How well do first-principles methods describe C3H7N3O4S (P21/c)?

Volume
- calculated, r²SCAN+rVV10: 9.04 Å³/atom
- expt.: 9.39 Å³/atom (130 K, diffraction)